DFT results

optB88-vdW gives RuRhNi$_{2}$Cu$_{8}$ (I4/mmm) (remark: doubtful: it includes the strain energy of another functional's geometry) a ΔH$_{f}$ of 0.11 eV per atom.
DFT-PBEsol gives RbKMnF6 (F-43m) (spins tetrahedral) an average nearest-neighbor distance ⟨d$_{NN}$⟩ of 2.067 angstrom.
DFT-HSE06 gives RbCrVCl6 (P-31c) (+1.5% biaxial strain in the (0001) plane) a net magnetization of 0.67 μB per atom.
DFT-HSE06 predicts that Li$_{3}$AsO$_{4}$ (P$\bar{4}$3n) (under biaxial strain of -3% in the (001) plane) has a calculated smallest direct gap of 6.114 eV, a median optical transition energy of 12.69 eV, a total energy per atom referenced to zero strain of 9.879 meV per atom and a half-trace of the in-plane stress tensor (compression negative) of -5.098 GPa.
AM05 predicts that KNaMnH6 (P4/nmm) has a CBM effective mass of 2.17 m_e.
r2SCAN+D3(BJ) gives C$_{30}$H$_{12}$O$_{4}$ (P$\bar{1}$) (P = 6 GPa) (remark: doubtful: the cell isn't fully relaxed) a calculated energy gap of 1.13 eV. Experiment gives C30H12O4 (P-1) an optical gap of 2.2 eV (film, UV-vis absorption onset).
LAK gives 2H delafossite YCuO$_{2}$ (remark: doubtful) a direction-averaged hole mass m$_{h}$ (harmonic mean) of 3.903 m_e.
DFT-HSE06 predicts that Li2RbBrCl2 (Immm) ([010] axis strained uniaxially by +1.6%) has a calculated energy gap of 6.03 eV.
DFT-r2SCAN predicts that Sr$_{2}$PdH$_{4}$ (I4/mmm) has a direction-averaged hole mass m$_{h}$ (harmonic mean) of 0.919 m_e.
BEEF-vdW predicts that alpha-oxygen (O) (initial symmetry C2/c) has a largest on-site spin moment of 0.820 Bohr magnetons and an E − E(C2/m) of -0.18 meV per atom.
SevenNet-l3i5 (machine-learned potential) gives Co$_{2}$Pd$_{3}$Ni$_{3}$ (Pmmm) an incompressibility of 186 GPa.
WC predicts that CaTcF$_{6}$ (R$\bar{3}$) (remark: doubtful: the average over energy may be far from the value at the Fermi level itself, and can even change the other way) has a density of states within about 0.2 eV of the Fermi energy of 1.876 states/eV per atom.
r2SCAN+SOC gives UFe4Al8 (I4/mmm) (remark: doubtful) a net magnetization of 0.32 μB per atom.
r2SCANh gives CTe2 (P42/mnm) (at 0.5 GPa) a calculated smallest direct gap of 1.453 eV.
DFT-PBEsol gives ScInS$_{2}$ (P6$_{3}$/mmc) (+1% biaxial strain in (10$\bar{1}$0), no Poisson relaxation) a direction-averaged hole mass m$_{h}$ (harmonic mean) of 0.264 m_e, a total energy per atom referenced to zero strain of 1.463 meV per atom and a half-trace of the in-plane stress tensor (compression negative) of 1.321 GPa.
PET-OMat-S (machine-learned potential) predicts that LuPt$_{2}$Al$_{2}$ (P4/nmm) has a mean atomic volume of 18.1 Å3/atom.
DFT-r2SCAN predicts that LuCuO2 (P63/mmc) has a ΔH$_{f}$ of -2.60 eV per atom.
sX-LDA gives TlCdCrBr6 (P312) (on the lattice of TlCdCrCl6) a largest on-site spin moment of 3.399 Bohr magnetons.
DFT-PBEsol gives MnSe (P63/mmc) (remark: not the ground state) a density of states within about 0.2 eV of the Fermi energy of 0.806 states/eV per atom, a ⟨v$_{F}$⟩ of 3.831 10⁵ m/s, a spin polarisation of the electronic states near the Fermi level of -8.22 %, a Hill shear modulus of 31.75 GPa, an E$_{VRH}$ of 76.72 GPa and a C$_{11}$ of 84.63 GPa.
DFT-r2SCAN predicts that Ca4Ni4AlCd (Pmmm) has a mean atomic volume of 20.2 Å3/atom.
DFT-r2SCAN predicts that Ga$_{3}$Al$_{3}$N$_{4}$P$_{2}$ (P3m1) (-1.5% axial strain in the [11$\bar{2}$0] direction) has a lattice parameter along the a axis of 3.351 angstrom, a cell length c of 16.76 angstrom, a density of 4.199 g cm⁻³, an average nearest-neighbor distance ⟨d$_{NN}$⟩ of 2.002 angstrom, a shortest Ga–X distance (X in the first shell) of 1.976 angstrom and a maximum first-shell bond length around gallium of 2.207 angstrom.
DFT-r2SCAN gives TiAl2 (P6422) a density of 3.387 g cm⁻³, an average nearest-neighbor distance ⟨d$_{NN}$⟩ of 2.709 angstrom, a lattice parameter along the a axis of 4.976 angstrom, a cell length c of 6.985 angstrom and a mean distance between the titanium site and the 10 closest atoms of 2.808 angstrom. In the lab, TiAl2 (I41/amd) shows a density of 3.512 g/cm³ (X-ray density).
HSE06+D3 gives CSe2 (P42/mnm) (+1.5% shear strain between [110] and [001]) an average nearest-neighbor distance ⟨d$_{NN}$⟩ of 1.686 angstrom, a shortest C–X distance (X in the first shell) of 1.686 angstrom and a maximum first-shell bond length around carbon of 1.686 angstrom.
EAM (force field) gives MgFePd6 (P4/mmm) (+2% biaxial strain in the (001) plane, other dimensions held) a total energy per atom referenced to zero strain of 11.32 meV per atom and a half-trace of the in-plane stress tensor (compression negative) of 5.630 GPa.
DFT-r2SCAN gives Hf$_{3}$B$_{4}$ (Immm) a lattice parameter along the a axis of 3.179 angstrom, a cell parameter along the b axis of 3.495 angstrom, a cell length c of 14.61 angstrom, a density of 11.84 g cm⁻³, an average nearest-neighbor distance ⟨d$_{NN}$⟩ of 2.125 angstrom and a shortest Hf–X distance (X in the first shell) of 2.481 angstrom.
DFT-HSE06 gives MgScZr (I4mm) a ΔH$_{f}$ of -0.07 eV per atom.
r2SCAN+D3(BJ) predicts that C10H12Cl2AuN4O2 (P-1) has a ΔH$_{f}$ of -0.19 eV per atom.
evGW+BSE gives Pb$_{2}$LaNbO$_{6}$ (C2/m) a 589 nm refractive index with excitonic contributions included of 2.660.
DFT-PBEsol predicts that Hf$_{4}$ZrVN$_{4}$ (Cm) has a density of states within about 0.2 eV of the Fermi energy of 0.463 states/eV per atom.
DFT-r2SCAN gives Hf$_{2}$ZrSe$_{4}$Te$_{2}$ (P$\bar{3}$m1) a density of states within about 0.2 eV of the Fermi energy of 0.113 states/eV per atom.
WC predicts that D022 VAl$_{3}$ (under biaxial strain of +2% in the (110) plane) has a density of states within about 0.2 eV of the Fermi energy of 0.262 states/eV per atom, a ⟨v$_{F}$⟩ of 1.980 10⁵ m/s, a total energy per atom referenced to zero strain of 11.57 meV per atom and a half-trace of the in-plane stress tensor (compression negative) of 5.934 GPa.
r2SCAN+D3(BJ) predicts that C$_{14}$H$_{6}$Br$_{2}$O$_{2}$ (P$\bar{1}$) has a mean atomic volume of 11.5 Å3/atom. Measurements on it find a volume of 11.91 Å³/atom (100 K, diffraction).